Task: estimate the r2SCAN+rVV10 result for C6FeN6Ni2 [P-31m].
Answer: ρ 3.03 g/cc, formation energy ΔEcp relative to the most competing phases 293 meV/atom and cohesive energy 5.74 eV per atom
When C6FeN6Ni2 (phase not stated) is measured, the density is 1.892 g/cm³.

Task: estimate the DFT (r2SCAN) result for TlW2O6 [Ima2].
Answer: maximum local magnetic moment 0.23 μ_B, μ_0M_s 0.08 T, modulus of the electron spin polarization P(EF) 100 % and FM stabilisation energy against the most favourable competing order 12.6 meV per magnetic atom

Q: What does PBE+U give for FeNiO5V [C2/c]?
A: The volume per atom is 12 Å3/atom.

Task: estimate the hybrid DFT (HSE06) result for ClDyMoO4 [C2/m] (remark: 4f levels left out).
Answer: computed Eg 3.9 eV

Task: estimate the r2SCAN+D4 result for AlBr6Sb [C2/m].
Answer: enthalpy of formation -1.0 eV per atom

Task: estimate the DFT (r2SCAN) result for Ga2Ru [P6_222] (no spin).
Answer: enthalpy of formation -0.4 eV per atom
As measured, Ga2Ru (Fddd) has a formation enthalpy of -123 kJ/mol, or -0.425 eV per atom (give or take 0.017, by direct synthesis calorimetry).

Q: What does PBEsol+DMFT at 600 K give for Na2CoTe2 [Ibam] (double counting: following, kelvin: 600)?
A: The relative spectral weight of the magnetic ions at the poorer edge of that gap is 64 %.

Task: estimate the r2SCAN+U result for LaCoAlCmO6 [R3] (remark: the magnetic order is undecided).
Answer: maximum local magnetic moment 6.45 μ_B, μ_0M_s 0.75 T and FM stabilisation energy against the most favourable competing order 0.0 meV per magnetic atom

Task: estimate the DFT (PBE) result for BCuS2 [P2_1/c].
Answer: ρ 3.83 g/cc, formation energy ΔEcp relative to the most competing phases 126 meV/atom and cohesive energy 4.20 eV per atom

Q: What does DFT (r2SCAN) give for Cs2F2O4Os [R3]?
A: The ρ is 4.33 g/cc, the formation energy ΔEcp relative to the most competing phases is -1 meV/atom and the cohesive energy is 4.35 eV per atom.

Q: What does DFT (r2SCAN) give for LiTaWO6 [Cmm2]?
A: The magnetic moment per atom is 0.0 μB/atom.

Q: What does DFT (r2SCAN) give for Gd2KN2 [I4/mmm] (remark: the magnetic order is undecided)?
A: The maximum local magnetic moment is 6.87 μ_B, the μ_0M_s is 0.00 T, the modulus of the electron spin polarization P(EF) is 0.0 % and the FM stabilisation energy against the most favourable competing order is -1 meV per magnetic atom.

Task: estimate the r2SCAN+rVV10 result for As3Be2CsMn2 [R-3m].
Answer: maximum local magnetic moment 3.91 μ_B, μ_0M_s 0.00 T and FM stabilisation energy against the most favourable competing order -298 meV per magnetic atom

Q: What does r2SCAN+rVV10 give for CsPt [P6_3/mmc]?
A: The volume per atom is 36 Å3/atom.

Task: estimate the r2SCAN+rVV10 result for RbBiAl2O6 [P312].
Answer: bulk modulus K 67 GPa

Q: What does DFT (r2SCAN) give for AuClO [R-3]?
A: The volume per atom is 19 Å3/atom.
In the lab, it shows a volume of 18.98 Å³/atom (diffraction).

Q: What does r2SCAN+rVV10 give for NiPtZn2 [Pbcm] (no spin)?
A: The bulk modulus K is 184 GPa.

Q: What does hybrid DFT (HSE06) give for Au2SiS4 [P2/c]?
A: The computed Eg is 1.4 eV.

Q: What does r2SCAN+rVV10 give for Bi2MnTi4 [I4/mcm]?
A: The maximum local magnetic moment is 2.27 μ_B, the μ_0M_s is 0.08 T, the modulus of the electron spin polarization P(EF) is 70 % and the FM stabilisation energy against the most favourable competing order is 5 meV per magnetic atom.

Q: What does DFT (r2SCAN) give for PdF2 [Cmmm]?
A: The computed Eg (direct) is 0.94 eV.

Q: What does hybrid DFT (HSE06) give for Ba2Hf2Lu2O9 [P3]?
A: The magnetic moment per atom is 0.0 μB/atom.

Q: What does DFT (PBE) give for A15 GaNb3?
A: The ρ is 8.32 g/cc, the formation energy ΔEcp relative to the most competing phases is 41 meV/atom, the cohesive energy is 6.08 eV per atom and the DOS(EF) is 1.71 per eV per atom.

Q: What does DFT (r2SCAN) give for OsV6Zn [Pm-3]?
A: The magnetic moment per atom is 0.0 μB/atom.

Task: estimate the DFT (PBE) result for T′-La2PdO4 [I4/mmm].
Answer: ρ 7.03 g/cc, formation energy ΔEcp relative to the most competing phases 58 meV/atom, cohesive energy 6.08 eV per atom and DOS(EF) 0.45 per eV per atom
Experimentally, La2PdO4 (I4/mmm) has a density of 7.177 g/cm³ (powder, X-ray).

Q: What does r2SCAN+rVV10 give for AsF2Zr2 [P-3m1]?
A: The enthalpy of formation is -2.3 eV per atom.

Task: estimate the DFT (PBE) result for GdZn [Pm-3m].
Answer: maximum local magnetic moment 7.14 μ_B, μ_0M_s 1.86 T, modulus of the electron spin polarization P(EF) 15 % and FM stabilisation energy against the most favourable competing order 28.6 meV per magnetic atom
As measured, it has a saturation moment per atom of 3.75 μB (printed per Gd atom).

Task: estimate the DFT (r2SCAN) result for B2CaNiRu2 [Cmmm].
Answer: ρ 7.21 g/cc, cohesive energy 5.66 eV per atom and DOS(EF) 0.489 per eV per atom

Task: estimate the r2SCAN+D4 result for AuFHgS [P2_1/c].
Answer: enthalpy of formation -0.7 eV per atom

Q: What does r2SCAN+rVV10 give for Br6Ca2FRb3 [I4/mmm]?
A: The enthalpy of formation is -2.4 eV per atom.

Q: What does r2SCAN+rVV10 give for F7Mn2 [P2_1/m]?
A: The magnetic moment per atom is 0.0 μB/atom.

Q: What does r2SCAN+U give for Fe2MnO6Tc [R3]?
A: The maximum local magnetic moment is 4.05 μ_B, the μ_0M_s is 0.22 T and the FM stabilisation energy against the most favourable competing order is -254.6 meV per magnetic atom.

Task: estimate the r2SCAN+rVV10 result for alpha-PbO2-type F2Mn.
Answer: ρ 4.09 g/cc, formation energy ΔEcp relative to the most competing phases -162 meV/atom and cohesive energy 4.66 eV per atom
In experiments on it, the density is 3.99 g/cm³ (orthorhombic high-pressure phase (II), X-ray density, X-ray diffraction). In experiments on F2Mn (P42/mnm), the cohesive energy is 4.44 eV per atom (heats of formation).